First-principles data

According to PBEsol, the (100) facet of rammelsbergite (nickel diarsenide) (thickness t = 7.0 Å) has an electronic DOS in a window of about ±0.2 eV centered on the Fermi energy of 0.496 states/eV per atom.
At the WC level, the (110) surface of LiBi (P4/mmm) (9.4 Å film) (remark: doubtful: it includes the strain energy of another functional's geometry) shows a surface energy σ of 0.5 J/m2.
At the PBEsol level, Sn substituting for Al (site 2 of 2) in In2AlN3 (P3m1) (1 in 6) shows a lattice constant a of 3.420 angstrom, a lattice constant c of 16.70 angstrom, a doped-site bond distance d_avg, averaged over the 4 nearest neighbours of 2.183 angstrom and a relative change in volume per atom of 2.361 %.
According to PBE, the (010) facet of TiTaAgAl3 intermetallic (Amm2) (thickness t = 4.0 Å) has a calculated E_g of 0.0 eV.
At the PBE level, the potassium platinum carbide K2PtC2 (P-3m1) shows a ΔE_f of -0.2 eV atom⁻¹.
According to PBE, the (100) facet of zinc metasilicate (C2/m) (thickness t = 5.0 Å) has an avg. NN distance r_NN of 1.775 angstrom, a vertical distance between the film's topmost and bottommost nuclei of 3.024 angstrom and a minimum interatomic distance of 1.712 angstrom.
According to r2SCAN+rVV10, a neutral Te interstitial in HfTe2 (P-3m1) (27-atom cell) has an electronic DOS in a window of about ±0.4 eV centered on the Fermi energy of 0.314 states/eV per atom.
According to revPBE, δ′-dititanium nitride (I41/amd) has an electronic DOS in a window of about ±0.4 eV centered on the Fermi energy of 0.464 states/eV per atom.
At the PBE level, a neutral missing Se atom (site 3 of 3) in copper germanium selenide (Cc) (36-atom simulation cell, with respect to the elemental phases) shows a formation enthalpy of 1.4 eV.
At the r2SCAN level, MoWPt3Au3 intermetallic (I4mm) shows a calculated E_g of 0.0 eV.
At the PET-MAD-S 1.6 (machine-learned potential) level, a neutral Al self-interstitial in hexagonal close-packed aluminium (48-atom simulation cell, with respect to the elemental phases) shows a formation enthalpy of 2.8 eV.
According to PBE, the (100) facet of Ni2GeSi (P21) (thickness t = 14.0 Å) has a vacuum work function of 4.6 eV.
According to PBE+D3(BJ), a vanadium substitutional on Mo in MoWS2Se2 (P-6m2) (1/4 substitution) has a lattice constant a of 3.211 angstrom, a lattice constant c of 12.38 angstrom, a doped-site bond distance d_avg, averaged over the 6 nearest neighbours of 2.467 angstrom and a relative change in volume per atom of -0.656 %.
According to PET-OMAD-S (machine-learned potential), Mg3Cu2Ag3 intermetallic (C222) has a speed of sound (shear waves, polycrystal) of 2.072 km/s and a Debye temperature derived from elastic moduli of 275.2 K.
According to PET-OMAD-S (machine-learned potential), the (001) facet of TiGeSi (C2/c) (thickness t = 8.6 Å) has a surface energy σ of 1.8 J/m2.
At the vdW-DF-cx level, Ni2AlIn5 intermetallic (P2/m) shows a ΔE_f of 0.1 eV atom⁻¹.
At the r2SCAN level, the (101) facet of La2Ni2In intermetallic (P4/mbm) (thickness t = 5.2 Å) shows a vacuum work function of 2.6 eV.
At the CHGNet 0.3.0 (machine-learned potential) level, the calcium scandium vanadium oxide Ca2ScVO6 (I4/m) shows a highest Γ-point phonon frequency of the simulation cell of 807.1 cm⁻¹.
At the optB88-vdW level, the (0001) facet of boron subphosphide (R-3m) (thickness t = 7.9 Å) shows an E_vac − E_CBM of 4.4 eV.
According to PBEsol, the (010) facet of cadmium orthostannate (Pbam) (thickness t = 14.9 Å) has a calculated E_g of 0.5 eV.
According to HSE06@PBE, the lithium aluminum gallium oxide Li3Al2GaO6 (C2/m) has a calculated smallest valence-to-conduction band gap at the same k-point of 7.389 eV.
At the r2SCAN level, a sheet of NbMoS4 shows an electronic DOS in a window of about ±0.4 eV centered on the Fermi energy of 0.424 states/eV per atom.
At the r2SCAN level, a neutral Ir vacancy in IrPt7 (Cmmm) (32-atom cell, Pt-rich) (remark: doubtful: it includes the strain energy of another functional's geometry) shows a formation enthalpy of 0.5 eV.
According to PET-OMat-S (machine-learned potential), the (11-20) facet of NiFe intermetallic (P-6m2) (thickness t = 6.2 Å) has a surface energy σ of 2.4 J/m2.
According to SevenNet-0 (machine-learned potential), InLiRbCsCl6 (R3m) has a ΔE_f of -1.7 eV atom⁻¹.
According to r2SCAN, the (101) facet of Zr2Ir intermetallic (I4/mcm) (thickness t = 8.5 Å) has a vacuum work function of 3.7 eV.
Measurements on Ta2Se (P4/nmm) find a = 3.375, c = 9.832 Å (diffraction). At the r2SCAN+D3(BJ) level, the tantalum selenide Ta2Se (P4/nmm) shows a lattice constant a of 3.367 angstrom and a lattice constant c of 9.913 angstrom.
At the PBE+D2 level, a Sn substitutional on In (site 6 of 6) in In6N5P (P3m1) (doped with 16.7% tin) shows an electronic DOS in a window of about ±0.4 eV centered on the Fermi energy of 0.155 states/eV per atom.
At the PBE level, a Pb substitutional on In in wurtzite indium(III) nitride (doped with 12.5% lead) shows a lattice constant a of 3.609 angstrom, a lattice constant c of 5.858 angstrom, a doped-site bond distance d_avg, averaged over the 4 nearest neighbours of 2.276 angstrom and a relative change in volume per atom of 2.820 %.
According to r2SCAN, the lithium calcium magnesium silicide Li4CaMgSi2 (R3m) has an electronic DOS in a window of about ±0.4 eV centered on the Fermi energy of 0.123 states/eV per atom.
According to PET-OMat-S (machine-learned potential), the (11-20) facet of nickel monoaluminide (R-3m) (thickness t = 9.5 Å) has a surface energy σ of 1.6 J/m2.
According to r2SCAN, the platinum nickel silicide PtNiSi2 (Pmn21) has an electronic DOS in a window of about ±0.4 eV centered on the Fermi energy of 0.275 states/eV per atom.